First-principles data

RuO2 [P42/mnm] (+0.5% uniaxial strain along [001]) was studied in LDA, where its electronic density of states near the Fermi level (within about 0.2 eV) equals 0.555 states/eV per atom, its strain-induced change in total energy equals 0.305 meV atom⁻¹ and its σ$_{uniaxial}$ (tensile > 0) equals 2.233 GPa.
In the lab, Ir (Fm-3m) shows a product of resistivity and mean free path of 3.8 10⁻¹⁶ Ω m² (film, 295 K, by Fuchs' model, Fuchs-Sondheimer fit of resistivity against thickness). fcc Ir [Fm-3m] (P = 2.5 GPa) was studied in PBE, where its electronic density of states near the Fermi level (within about 0.2 eV) equals 0.888 states/eV per atom, its average band velocity magnitude at E$_F$ equals 8.072 10⁵ m/s, its ħω_p (directional average) equals 10.79 eV and its orientationally averaged ρλ figure of merit equals 3.663 10⁻¹⁶ Ω m².
D022 Al$_3$V (under uniaxial strain of -1.6% in the [110] direction) was studied in r²SCAN (remark: doubtful), where its electronic density of states near the Fermi level (within about 0.2 eV) equals 0.154 states/eV per atom.
Measurements on unstrained TiN (Fm-3m) find a plasma energy of 7 eV. rock-salt TiN [Fm-3m] (+2.4% uniaxial strain along [001]) was studied in PBEsol, where its electronic density of states near the Fermi level (within about 0.2 eV) equals 0.411 states/eV per atom, its average band velocity magnitude at E$_F$ equals 7.180 10⁵ m/s, its ħω_p (directional average) equals 7.824 eV, its intraband plasma frequency ω$_p$ (E ∥ ab) equals 7.902 eV, its Drude ħω_p (c-axis component) equals 7.665 eV and its orientationally averaged ρλ figure of merit equals 5.967 10⁻¹⁶ Ω m².
NbTiCN [P3m1] was studied in r²SCAN, where its electronic density of states near the Fermi level (within about 0.2 eV) equals 0.645 states/eV per atom, its average band velocity magnitude at E$_F$ equals 2.457 10⁵ m/s, its ħω_p (directional average) equals 3.406 eV, its intraband plasma frequency ω$_p$ (E ∥ ab) equals 3.756 eV, its Drude ħω_p (c-axis component) equals 2.567 eV and its orientationally averaged ρλ figure of merit equals 12.60 10⁻¹⁶ Ω m².
Within PBEsol, L12 Zn$_3$Nb is found to have an electronic density of states near the Fermi level (within about 0.2 eV) of 0.343 states/eV per atom, an average band velocity magnitude at E$_F$ of 5.508 10⁵ m/s, a polycrystalline shear modulus in the Voigt-Reuss-Hill approximation of 80.89 GPa, a modulus of elasticity (Hill average) of 203.3 GPa, a C$_{11}$ of 217.2 GPa and a C$_{12}$ of 100.2 GPa.
hcp Y [P63/mmc] (+1.5% biaxial strain in the (11-20) plane) was studied in PBEsol+SOC, where its electronic density of states near the Fermi level (within about 0.2 eV) equals 2.007 states/eV per atom and its average band velocity magnitude at E$_F$ equals 2.503 10⁵ m/s.
D03 Mg$_3$La was studied in rSCAN, where its electronic density of states near the Fermi level (within about 0.2 eV) equals 0.464 states/eV per atom and its average band velocity magnitude at E$_F$ equals 6.002 10⁵ m/s.
CdTi [P4/nmm] (biaxially strained by +2% in the (001) plane) was studied in vdW-DF-C09, where its electronic density of states near the Fermi level (within about 0.2 eV) equals 0.704 states/eV per atom, its average band velocity magnitude at E$_F$ equals 3.220 10⁵ m/s and its average in-plane stress (σ$_{xx}$ + σ$_{yy}$)/2 (tensile > 0) equals 2.560 GPa.
WTaCSi [P3m1] was studied in r²SCAN, where its electronic density of states near the Fermi level (within about 0.2 eV) equals 0.583 states/eV per atom, its average band velocity magnitude at E$_F$ equals 3.362 10⁵ m/s, its ħω_p (directional average) equals 4.049 eV, its intraband plasma frequency ω$_p$ (E ∥ ab) equals 3.963 eV, its Drude ħω_p (c-axis component) equals 4.215 eV and its orientationally averaged ρλ figure of merit equals 12.04 10⁻¹⁶ Ω m².
TaC$_2$ [P6/mmm] was studied in LDA, where its electronic density of states near the Fermi level (within about 0.2 eV) equals 0.449 states/eV per atom, its average band velocity magnitude at E$_F$ equals 7.955 10⁵ m/s, its ħω_p (directional average) equals 10.30 eV, its intraband plasma frequency ω$_p$ (E ∥ ab) equals 10.30 eV, its Drude ħω_p (c-axis component) equals 10.31 eV and its orientationally averaged ρλ figure of merit equals 4.311 10⁻¹⁶ Ω m².
ZrSi [Pnma] (using the TiSi cell parameters) was studied in LDA, where its electronic density of states near the Fermi level (within about 0.2 eV) equals 0.222 states/eV per atom.
hcp Zr (biaxially strained by -1% in the (0001) plane) was studied in PBEsol, where its electronic density of states near the Fermi level (within about 0.2 eV) equals 1.041 states/eV per atom, its average band velocity magnitude at E$_F$ equals 2.981 10⁵ m/s, its ħω_p (directional average) equals 4.179 eV, its intraband plasma frequency ω$_p$ (E ∥ ab) equals 3.937 eV, its Drude ħω_p (c-axis component) equals 4.625 eV and its orientationally averaged ρλ figure of merit equals 11.89 10⁻¹⁶ Ω m².
Within PBE, FeSb [P6$_3$/mmc] (remark: not the ground state) is found to have an electronic density of states near the Fermi level (within about 0.2 eV) of 0.994 states/eV per atom, an average band velocity magnitude at E$_F$ of 2.874 10⁵ m/s, a spin polarization near E$_F$ of -45.77 % and a largest atomic spin magnetic moment of 1.414 μB.
Hf2TaC2N [P3m1] was studied in r²SCAN, where its electronic density of states near the Fermi level (within about 0.2 eV) equals 0.248 states/eV per atom, its polycrystalline shear modulus in the Voigt-Reuss-Hill approximation equals 188.8 GPa, its modulus of elasticity (Hill average) equals 461.5 GPa, its C$_{11}$ equals 519.7 GPa, its C$_{12}$ equals 148.3 GPa and its C$_{13}$ equals 162.1 GPa.
Within r²SCAN, PtRu$_5$ [R32] is found to have an electronic density of states near the Fermi level (within about 0.2 eV) of 0.824 states/eV per atom, a ħω_p (directional average) of 5.909 eV, an intraband plasma frequency ω$_p$ (E ∥ ab) of 5.519 eV, a Drude ħω_p (c-axis component) of 6.619 eV, an orientationally averaged ρλ figure of merit of 7.595 10⁻¹⁶ Ω m² and a basal-plane resistivity scaling figure of merit (ρ$_{0λ}$) of 9.103 10⁻¹⁶ Ω m².
Within PBEsol, AuCu3-type YSn3 [Pm-3m] (remark: doubtful) is found to have an electronic density of states near the Fermi level (within about 0.2 eV) of 0.485 states/eV per atom.
Within PBE, TaGa3 [I4/mmm] is found to have an electronic density of states near the Fermi level (within about 0.2 eV) of 0.189 states/eV per atom and an average band velocity magnitude at E$_F$ of 3.757 10⁵ m/s.
InPt$_3$ [Pm-3m] (using the Ag$_3$In cell parameters) was studied in PBE, where its electronic density of states near the Fermi level (within about 0.2 eV) equals 0.949 states/eV per atom, its average band velocity magnitude at E$_F$ equals 3.278 10⁵ m/s, its polycrystalline shear modulus in the Voigt-Reuss-Hill approximation equals 29.16 GPa, its modulus of elasticity (Hill average) equals 78.45 GPa, its C$_{11}$ equals 117.5 GPa and its C$_{12}$ equals 67.99 GPa.
Within PBE+SOC, rock-salt ScSb [Fm-3m] is found to have an electronic density of states near the Fermi level (within about 0.2 eV) of 0.183 states/eV per atom and an average band velocity magnitude at E$_F$ of 6.483 10⁵ m/s.
MoW$_4$ [R-3m] was studied in PBEsol, where its electronic density of states near the Fermi level (within about 0.2 eV) equals 0.490 states/eV per atom, its ħω_p (directional average) equals 7.767 eV, its intraband plasma frequency ω$_p$ (E ∥ ab) equals 7.757 eV, its Drude ħω_p (c-axis component) equals 7.788 eV, its orientationally averaged ρλ figure of merit equals 7.697 10⁻¹⁶ Ω m² and its basal-plane resistivity scaling figure of merit (ρ$_{0λ}$) equals 7.703 10⁻¹⁶ Ω m².
Within PBE, TiWCSi [Pmm2] is found to have an electronic density of states near the Fermi level (within about 0.2 eV) of 0.755 states/eV per atom and an average band velocity magnitude at E$_F$ of 2.584 10⁵ m/s.
Within LDA, Pb [Fm-3m] is found to have an electronic density of states near the Fermi level (within about 0.2 eV) of 0.480 states/eV per atom and an average band velocity magnitude at E$_F$ of 14.59 10⁵ m/s.
Mo$_3$NbN$_4$ [P-6m2] was studied in PBEsol, where its electronic density of states near the Fermi level (within about 0.2 eV) equals 0.338 states/eV per atom, its polycrystalline shear modulus in the Voigt-Reuss-Hill approximation equals 235.8 GPa, its modulus of elasticity (Hill average) equals 583.2 GPa, its C$_{11}$ equals 630.8 GPa, its C$_{12}$ equals 202.2 GPa and its C$_{13}$ equals 223.0 GPa.